First-principles data

tetragonal PtMn$_{3}$ (P$\bar{4}$m2), -2.25% (001) biaxial strain, out-of-plane dimension fixed by PBEsol => average nearest-neighbor distance 2.531 Å, shortest bond length from Mn to its first coordination sphere 2.530 Å, longest center-to-vertex distance in the Mn coordination polyhedron 2.643 Å
hexagonal ReWSe$_{4}$ (P$\bar{6}$m2) by PBE+D3(BJ) => theoretical density 9.664 g/cm³, average nearest-neighbor distance 2.530 Å, cell parameter a 3.278 Å, average nearest-neighbor distance at the 6-coordinate Re site 2.523 Å
orthorhombic Hg$_{3}$CdSeTe$_{3}$ (Pmm2) by MACE-MPA-0 (machine-learned potential) => mean atomic volume 35.3 Å^3/atom
orthorhombic SnMnCaO$_{4}$ (Imma), +3% [100] uniaxial strain, lateral dimensions fixed by PBE => largest atomic spin magnetic moment 4.441 μ_B, strain energy per atom 7.271 meV atom⁻¹, longitudinal stress in uniaxial tension (+) or compression (−) 5.716 GPa
rhombohedral Sn$_{2}$ZnCdO$_{6}$ (R3) by MACE-MPA-0+D3(BJ) (machine-learned potential) => c$_{44}$ 25.43 GPa, ν$_{VRH}$ 0.363, longitudinal wave speed c$_{L}$ in a polycrystal 5.405 km s⁻¹, polycrystalline transverse sound velocity 2.507 km s⁻¹, Debye temperature from elastic constants 363.5 K
rhombohedral Mn$_{3}$SeO$_{6}$ (R3) by r2SCAN+rVV10 => largest atomic spin magnetic moment 4.463 μ_B
rhombohedral Ga$_{2}$In$_{3}$P$_{2}$As$_{3}$ (R3m) by r2SCAN => mean atomic volume 25.1 Å^3/atom
tetragonal GaIn$_{2}$BAs$_{4}$ (I$\bar{4}$) by PET-OMAD-S (machine-learned potential) => mean atomic volume 22.4 Å^3/atom
cubic RhO$_{2}$ (Fm$\bar{3}$m) by PBE => N(E) within ~0.2 eV of E$_{F}$ 0.467 states/eV per atom, average v$_{F}$ 4.596 10⁵ m/s, relative energy (rutile phase = 0) 272.3 meV atom⁻¹
tetragonal NiRu$_{2}$Si$_{6}$ (I4/mmm) by PBEsol => N(E) within ~0.2 eV of E$_{F}$ 0.445 states/eV per atom, shear modulus (VRH average) 38.46 GPa, Young's modulus (Voigt–Reuss–Hill average) 107.6 GPa, c$_{11}$ 197.8 GPa, c$_{12}$ 152.9 GPa, c$_{13}$ 170.0 GPa
orthorhombic Cu$_{5}$Pt (Cmmm), +2% [001] uniaxial strain, lateral dimensions fixed by r2SCAN => N(E) within ~0.2 eV of E$_{F}$ 0.298 states/eV per atom, strain energy per atom 3.105 meV atom⁻¹, longitudinal stress in uniaxial tension (+) or compression (−) 4.486 GPa
FeSeS (Pmn21), +2.4% biaxial strain in the (100) plane by GW (G0W0@PBEsol) => computed E$_{gap}$ 0.66 eV
tetragonal LaTeCl (P4/nmm), uniaxial strain ε = -2.4% along [110] by PET-OMat-S (machine-learned potential) => min. optical phonon freq. at Γ (imag. as negative) 56.90 cm-1
hexagonal CdS (P6$_{3}$mc) by GLLB-SC => conduction-band effective mass 0.17 m₀; vs measured: CdS (phase not stated): electron mass = 0.21 m_e (averaged effective mass)
low cristobalite (SiO$_{2}$) by Tersoff (force field) => total-energy difference E − E_Cmcm -80.14 meV atom⁻¹
cubic BiK$_{3}$Cl$_{6}$ (Fm$\bar{3}$m) by HSE06@PBE => computed direct gap E$_{g}$,dir 4.960 eV
tetragonal Ga$_{5}$AsSb$_{4}$ (P4/mmm) by LAK => N(E) within ~0.2 eV of E$_{F}$ 0.435 states/eV per atom
chalcopyrite AlCuS$_{2}$ (I$\bar{4}$2d), uniaxial strain ε = +3% along [100] by MACE-MPA-0 (machine-learned potential) => strain energy per atom 2.762 meV atom⁻¹, longitudinal stress in uniaxial tension (+) or compression (−) 1.602 GPa
orthorhombic PbTiSr$_{2}$O$_{6}$ (Amm2) by HSE06 => computed E$_{gap}$ 2.08 eV
VSnS4, sheet by CHGNet 0.3.0 (machine-learned potential) => min. optical phonon freq. at Γ (imag. as negative) -114.1 cm-1
cubic AlSrLi$_{3}$Te$_{4}$ (P$\bar{4}$3m), ε$_{biax}$ = -1% in the (001) plane by PBE => mean atomic volume 31.5 Å^3/atom
monoclinic PtPdRb$_{4}$C$_{4}$ (C2/m), +1.5% [010]/[100] shear strain by PBE => computed direct gap E$_{g}$,dir 1.280 eV
2H-WS2 (P63/mmc) by HSE06@PBE => computed E$_{gap}$ 1.45 eV; vs measured: band gap = 1.32 eV (indirect, bulk)
ZnTaSb2 (R3m) by PET-OMAD-S (machine-learned potential) (remark: without LO-TO splitting) => highest phonon wavenumber at q = 0 (without LO–TO splitting) 207 cm-1
OI-HfO$_{2}$ by PBEsol => mean atomic volume 11.3 Å^3/atom; vs measured: volume = 11.04 Å³/atom (diffraction)
orthorhombic Mo$_{3}$TiTe$_{8}$ (Imm2) by PBE => N(E) within ~0.4 eV of E$_{F}$ 0.422 states/eV per atom
trigonal Zn$_{3}$MgO$_{4}$ (P3m1) by r2SCAN (remark: without LO-TO splitting) => highest phonon wavenumber at q = 0 (without LO–TO splitting) 604 cm-1
CdHgPCl (Pmm2), -2.4% biaxial strain in the (010) plane by PBE => conduction-band effective mass 0.17 m₀
trigonal Ge$_{3}$Si$_{5}$ (P3m1) by r2SCAN => cell parameter a 3.884 Å, c lattice constant 12.85 Å, theoretical density 3.545 g/cm³, average nearest-neighbor distance 2.377 Å
HfNbV2S8 (P2/m) by LDA => theoretical density 5.000 g/cm³, average nearest-neighbor distance 2.333 Å, cell parameter a 6.067 Å, b-axis lattice constant 3.259 Å, c lattice constant 10.58 Å, β (conventional cell) 90.06 degrees
hexagonal SnSi$_{2}$ (P6/mmm) by SevenNet-0 (machine-learned potential) (remark: doubtful: it relaxed to a cell whose proportions differ from the given one's by over 8%) => mean atomic volume 21.3 Å^3/atom
RuNi (P4/mmm) by PBE => theoretical density 10.71 g/cm³, average nearest-neighbor distance 2.596 Å, cell parameter a 2.596 Å, c lattice constant 3.677 Å, average nearest-neighbor distance at the 12-coordinate Ni site 2.597 Å